DFT results

crystal, space group, case, functional, result, observed
RbTlTe2, I-4, -, HSE06, calculated energy band gap 0.62 eV, -
Bi1 Te1 Th2, Fm-3m, -, r2SCAN, theoretical density 11.21 g/cm³; decomposition energy (negative if stable) 22 meV atom⁻¹; cohesive energy per atom 5.08 eV atom⁻¹; total DOS at the Fermi energy 0.62 per eV per atom, -
epsilon-Fe2O3, -, -, HSE06, enthalpy of formation -1.73 eV atom⁻¹, formation enthalpy = -797.9 kJ/mol (acid solution calorimetry)
Ni5 Sb1, R32, -, r2SCAN, theoretical density 9.67 g/cm³; cohesive energy per atom 4.32 eV atom⁻¹; total DOS at the Fermi energy 0.858 per eV per atom, -
Ni3AsO6, P1, -, r2SCAN+U, V/N 9.5 Å^3/atom, -
orthorhombic Ca2Si, Pnma, start: HSE06, G₀W₀@HSE06, minimum direct energy gap Eg from HSE06-based G₀W₀ 0.92 eV; excess of the smallest direct quasiparticle bandgap over the fundamental one in one-shot GW from HSE06 0.00 eV, "band gap = 0.9 eV (298 K, from conductivity slope or optical absorption edge, not stated which)"
O3 Pb1 Sn1, P6322, -, r2SCAN, V/N 17.4 Å^3/atom, O3 Pb1 Sn1 (Fd-3m): volume = 15.39 Å³/atom (diffraction)
KMn2Cd2P3, R-3m, -, r2SCAN+rVV10, enthalpy of formation -0.42 eV atom⁻¹, -
Li1 Si2 Y1 Zn2, P-3m1, -, r2SCAN, modulus of rigidity (G) 55.7 GPa; Young's modulus E 135 GPa, -
Bi2 Ge3 Te6, R-3m, -, evGW0, calculated energy band gap 0.94 eV, band gap = 0.24 eV (0 K)
Bi1 Se3 Y1, Pnma, -, PBE, calculated minimum direct band gap 1.19 eV, -
Co1 Li3 O4, P2/c, -, r2SCAN+U+rVV10, maximum on-site magnetic moment 1.57 μ_B; net magnetization 0.00 T; energy gain of the FM state over the most stable alternative spin configuration -8 meV per magnetic atom, -
Chevrel phase CaMo6S8, -, -, r2SCAN, V/N 18.7 Å^3/atom, -
B2 Lu1 Os2, Fdd2, spin-restricted, r2SCAN, enthalpy of formation -0.51 eV atom⁻¹, -
MnAs2O6, C2/c, -, r2SCAN+U, net magnetic moment μ 0.00 μB/atom, -
Rb3CuZrS4, C2, -, r2SCAN, theoretical density 3.23 g/cm³; decomposition energy (negative if stable) 35 meV atom⁻¹; cohesive energy per atom 4.04 eV atom⁻¹, -